1. Li2Ga2SiTe2S4 (I-42d, #122): r²SCAN volume 24 Å3/atom
2. Nb3Fe3Al2 (P6_3/mmc, #194): r²SCAN volume 15 Å3/atom
3. LaSCl (P4/nmm): r²SCAN bulk modulus K 57 GPa
4. Y3CuSiS7 (P6_3, #173), P substituting for S: r2SCAN, against HSE06's band edges donor transition level below the conduction band minimum 2.28 eV, acceptor CTL w.r.t. VBM 0.82 eV, ionization energy of the deepest defect level, measured from the nearer band edge 0.82 eV
5. Sr2La2As3 (R-3m, #166): r2SCAN+rVV10 G 14.7 GPa, modulus of elasticity in tension 37.9 GPa
6. ZnSiN2 (Pmc21): HSE06 formation energy from the elements -0.8 eV/atom
7. Ni2Al3Si (I4/mmm, #139), (001) face, spin polarization neglected: r²SCAN workfunction 4.8 eV
8. V5B6 (I41/amd): r²SCAN G 252 GPa, modulus of elasticity in tension 587 GPa
9. Rh6CdIn5 (Cmmm, #65): r²SCAN net spin moment 0.0 μB/atom
10. CaF2 (Fm-3m): r²SCAN volume 13 Å3/atom; vs experiment: volume 13.50 Å³/atom (100 K, diffraction)
11. Mg2GaSbO6 (R3): r2SCAN+rVV10 net spin moment 0.0 μB/atom
12. Ba2P (P6_3/mmc, #194): HSE06 calculated band gap Eg 0.0 eV
13. MnPtI4 (P4_2/mcm, #132), (110) face: r2SCAN+U+rVV10 surface energy 0.0 J/m2
14. YScNb18V18C38 (R-3, #148): r²SCAN formation energy from the elements -0.5 eV/atom
15. Cu4Se5S (Pmmn): r²SCAN volume 19 Å3/atom
16. Ba5Nb2O9(O2) (C2/c, #15), H interstitial: r2SCAN, against HSE06's band edges defect formation energy of interstitial hydrogen in the +1 charge state for EF at the top of the valence band -1.29 eV
17. Nb6AsSeS6 (P-6, #174): r²SCAN bulk modulus K 90 GPa
18. CuAu-ordered In0.5Al0.5As (P-4m2, #115), (001) face: r²SCAN surface energy 0.9 J/m2
19. HoInO3 (Pnma, #62): HSE06 (remark: 4f levels left out) calculated band gap Eg 4.2 eV
20. InAl3N4 (Pmn21), (100) surface: r²SCAN surface energy 2.2 J/m2
21. Sc3InHfN5 (R3m): r²SCAN formation energy from the elements -1.7 eV/atom
22. Ca3MgTe4 (I4/mmm): r2SCAN+rVV10 G 28 GPa, modulus of elasticity in tension 69 GPa
23. SnNbS2 (R-3m), (0001) surface: r2SCAN+rVV10 workfunction 6.1 eV
24. Mo6NiZn3N2 (R32, #155), neutral N vacancy: r²SCAN total magnetic moment difference (cell with one vacancy minus perfect cell) 0.00 Bohr magnetons
25. Ir3BeSi2 (P-3m1, #164): r²SCAN highest magnetic moment on any atom 0.28 Bohr magnetons, volume magnetization μ0M 0.14 T, magnitude of the spin polarization at the Fermi level 71 %, E(lowest non-FM order) − E(FM) 8 meV per magnetic atom
26. KMn15Se15I (Cm, #8): HSE06 formation energy from the elements -1.0 eV/atom
27. CaHfN2 (R-3m): HSE06 calculated Eg^dir 2.34 eV, calculated Eg^SOC 1.41 eV, density 7.88 g/cm^3, E_compound − E_competing phases -178 meV per atom
28. Na4Li3Ag2Mg3Te8 (P1): r²SCAN volume 28 Å3/atom
29. LuTa4Re3Os2 (R-3m, #166), (0001) face: r²SCAN surface energy 3.1 J/m2
30. Hf8B4O3 (R-3m, #166): r²SCAN G 100 GPa, modulus of elasticity in tension 251 GPa
31. Lu8O11 (Cc, #9): r²SCAN net spin moment 0.0 μB/atom
32. Al2(CN2)3 (R-3c, #167): HSE06 net spin moment 0.0 μB/atom